Calculations on KCdSb in P63/mmc with DFT-PBEsol yield a volume of 33.6 Å³ per atom.
Experimentally, unstrained HfN (Fm-3m) has a resistivity of 33 μΩ cm (295 K, handbook value). With DFT-r2SCAN, we obtain for δ-hafnium nitride (+0.8% uniaxial strain along [111]) a phonon-limited resistivity at 300 K of 15.9 μΩ cm.
With MS1, we obtain for Fe2Ni3Ag in P4/mmm a density of states within about 0.2 eV of the Fermi level of 0.705 states/eV per atom, a spin polarisation near the Fermi level of -58.69 % and a largest spin moment on one atom of 2.883 μB.
With DFT (LDA), we obtain for ZrFeRhGa in F-43m, No. 216 (at 6 GPa) a density of states within about 0.2 eV of the Fermi level of 0.164 states/eV per atom and a mean Fermi velocity of 2.969 10⁵ m/s.
Calculations on BiCuSeO in P4/nmm (at 12 GPa) with M05-2X yield a calculated smallest direct gap of 4.949 eV.
With DFT-HSE06, we obtain for InGa4P2As3 in R3m (+1.2% biaxial strain in the (0001) plane) a strain normal to the (0001) plane of -0.531 %.
With DD-RSH-CAM, we obtain for Fr2ScInI6 in Fm-3m, No. 225 (on the lattice of Fr2YInI6) a calculated band gap of 4.01 eV.
With HISS, we obtain for SnSi4C in Imm2 (at 8 GPa) a volume of 17.1 Å³ per atom.
With r²SCAN+rVV10, we obtain for Mo2Sn2PtS10 in P-3m1, No. 164 a formation energy of -0.58 eV per atom.
With DFT-r2SCAN, we obtain for Rh2Al3 in I4/mmm, No. 139 a density of states within about 0.4 eV of the Fermi level of 0.461 states/eV per atom and a highest zone-centre vibration of the computed cell of 389.1 cm⁻¹.
Calculations on Ta2Zr2Ru in I4/mmm, No. 139 with DFT-r2SCAN (remark: doubtful: it relaxed to a cell whose proportions differ from the given one's by over 8%) yield a density of states within about 0.2 eV of the Fermi level of 0.852 states/eV per atom, a shear modulus (Hill average) of 60.34 GPa, a Young's modulus (Hill average) of 157.9 GPa, an elastic constant C11 of 259.0 GPa, an elastic constant C12 of 71.09 GPa and an elastic constant C13 of 91.64 GPa.
Calculations on CdAlSiN3 in P21, No. 4 (-1.5% biaxial strain in the (100) plane) with HSEsol yield a volume of 10.9 Å³ per atom.
With DFT-PBEsol, we obtain for FeNi2ZnN in P4/mmm, No. 123 (remark: doubtful: two programs disagree under PBEsol) a density of states within about 0.2 eV of the Fermi level of 0.754 states/eV per atom and a spin polarisation near the Fermi level of 16.63 %.
With DFT-r2SCAN, we obtain for RaCd2Bi2 in P-3m1, No. 164 a density of 7.963 g/cm³, a mean distance to the nearest neighbour of 3.132 Å, a lattice constant a of 4.973 Å, a lattice constant c of 8.460 Å and a mean distance from the Bi site to its 4 nearest neighbours of 3.012 Å.
Calculations on KRbAl2Se4 in Pm, No. 6 with evGW0@r²SCAN yield a calculated smallest direct gap of 4.815 eV.
Calculations on HfZrSe2Te2 in P-3m1 with rVV10 yield a bulk modulus of 31 GPa.
Calculations on zirconium monosulfide in P4/nmm, No. 129 with DFT-PBEsol yield a density of states within about 0.2 eV of the Fermi level of 0.589 states/eV per atom and a mean Fermi velocity of 5.716 10⁵ m/s.
With rev-vdW-DF2, we obtain for fluorite-type mercuric fluoride (remark: without LO-TO splitting) a highest zone-center phonon of 238 cm⁻¹.
Calculations on Rb2PdAsP in P21/m (+2.4% biaxial strain in the (001) plane) with DFT-r2SCAN yield a lattice constant a of 6.848 Å, a lattice constant b of 6.265 Å, a lattice constant c of 7.821 Å, a density of 4.175 g/cm³, a mean distance to the nearest neighbour of 2.766 Å and a shortest distance from P to its first shell of neighbours of 2.293 Å.
Calculations on Li2MnSnSe4 in I-4, No. 82 (-1.5% biaxial strain in the (001) plane) with TASK yield a largest spin moment on one atom of 4.523 μB.
With DFT (LDA), we obtain for Ga2S2Te in Cc, No. 9 (-1.5% uniaxial strain along [100]) an energy relative to the unstrained cell of 1.129 meV/atom and a uniaxial stress, positive in tension of -1.006 GPa.
Calculations on Rb2ScGaBr6 in R-3, No. 148 with DFT (LDA) yield a volume of 31.0 Å³ per atom.
With MACE-MPA-0 (machine-learned potential), we obtain for Mn6Zn2CN in Fm-3m, No. 225 a volume of 11.6 Å³ per atom.
With DFT-PBEsol, we obtain for TaCu3 in P4/mmm, No. 123 (on the lattice of FeCu3) a mean distance to the nearest neighbour of 2.497 Å and a mean distance from the Ta site to its 12 nearest neighbours of 2.532 Å.